Formula  Space group  Case  Functional  Result  observed
Y₃AsTe₂  P3̄m1, No. 164  under biaxial strain of +1.5% in the (0001) plane  GGA-PBEsol  atomic volume 27.0 Å^3/atom  -
ScIr₃B₂  P6/mmm, No. 191  -  OFR2  atomic volume 12.8 Å^3/atom  -
PbSnSSe  R3m, No. 160  at 1.5 gigapascals  r²SCAN  cell length a 4.203 Å; c lattice constant 20.60 Å; mass per unit volume 6.906 g/cm^3; average nearest-neighbor distance ⟨d_NN⟩ 2.937 Å; shortest Pb nearest-neighbour distance 2.986 Å; distance from lead to the furthest atom in its first coordination sphere 3.030 Å  -
A15 Ti3Ir  Pm-3n  -  vdW-DF-cx  atomic volume 15.3 Å^3/atom  volume = 15.71 Å³/atom (diffraction)